Computed values

crystal & symmetry & system & experimental value & method & remark & cell volume per atom [Å³ per atom] \\
\hline
Ti2TaC2N & P-3m1 & - & - & PET-OMAD-S (machine-learned potential) & - & 10.1 \\
PtCdH6 & R-3m & - & - & PET-MAD-S 1.6+D3(BJ) (machine-learned potential) & - & 11.5 \\
Ga2In4P3As3 & Cm & under uniaxial strain of -2% in the [001] direction & - & r2SCAN & - & 24.9 \\
M'-yttrium tantalate & - & (001)-plane biaxial strain: -2.25% & unstrained YTaO4 (P2/c): volume 12.21 Å³/atom (diffraction) & PBEsol & - & 11.8 \\
Sn3HfO8 & P-4m2 & - & - & PET-OMat-S+D3(BJ) (machine-learned potential) & - & 11.5 \\
CuAu-type IrNb & - & - & volume 15.67 Å³/atom (diffraction) & SevenNet-l3i5 (machine-learned potential) & - & 16.2 \\
Sn2In2Ag & I4/mmm & - & - & PBEsol & - & 23.9 \\
NaCsCl2 & R-3m & (0001)-plane biaxial strain: -1.5% & - & PET-OMAD-S (machine-learned potential) & - & 29.8 \\
Sr2SnTiO6 & Fm-3m & at 15 GPa & - & PBEsol & - & 11.7 \\
PbNbS2 & P63/mmc & - & - & r2SCAN & - & 22.0 \\
Ba2RuNbO6 & P4/mmm & at 7.5 GPa & - & CHGNet 0.3.0 (machine-learned potential) & - & 13.3 \\
InAuO & P-42m & - & - & SevenNet-l3i5 (machine-learned potential) & - & 19.7 \\
PbCdSSe & P3m1 & - & - & PBEsol & - & 31.7 \\
SnGe & P63/mmc & - & - & GFN1-xTB (tight binding) & doubtful: it relaxed to a cell whose proportions differ from the given one's by over 8% & 21.3 \\
NbTiPb2O6 & P4/mmm & (001)-plane biaxial strain: -1.5% & - & PBE & - & 12.8 \\
rutile ruthenium dioxide & - & at 3 gigapascals & RuO2 (P42/mnm) at ambient pressure: volume 10.46 Å³/atom (diffraction) & GFN1-xTB (tight binding) & - & 10.4 \\
lanthanum yttrium oxide & P3m1 & - & - & PBE & - & 15.2 \\
Pt4GeV & P-6m2 & (0001)-plane biaxial strain: +2.4% & - & r2SCAN & - & 15.6 \\
disilicon carbide & P-3m1 & - & - & PBE & - & 15.4 \\
TiNbO4 & I-4m2 & +0.75% uniaxial strain along [100] & - & MACE-MPA-0 (machine-learned potential) & - & 12.5 \\
PbRbI2Br & P4/mmm & at 1.5 gigapascals & - & r2SCAN & - & 44.3 \\
alpha-chromia & - & under uniaxial strain of -1.5% in the [0001] direction & unstrained Cr2O3 (R-3c): volume 9.66 Å³/atom (diffraction) & MACE-MPA-0 (machine-learned potential) & - & 10.2 \\
B2 CdCa & Pm-3m & - & - & r2SCAN & - & 27.8 \\
Ti2WNbO8 & Immm & under uniaxial strain of +1.5% in the [100] direction & - & LDA & - & 10.8 \\
Ce3ZrO8 & P4/mmm & started as P4/mmm & - & PBEsol & - & 12.5 \\
WHfN2 & P-6m2 & - & - & PBE & - & 11.0 \\
Ta2ZrSi6 & C222 & (010)-plane biaxial strain: -2.4% & - & r2SCAN & - & 14.5 \\
ZnCaGeSe3 & P-6 & - & - & r2SCAN & - & 24.7 \\
MoWO6 & P21 & under uniaxial strain of +0.75% in the [100] direction & - & r2SCAN & - & 13.8 \\
Ag3Rb5 & P3m1 & - & - & PET-OMAD-S (machine-learned potential) & - & 54.8 \\
AlB2-type TiB2 & P6/mmm & - & volume 8.59 Å³/atom (diffraction) & r2SCAN & - & 8.5 \\
SnPbO2 & P4/nmm & - & - & rev-vdW-DF2 & - & 19.3 \\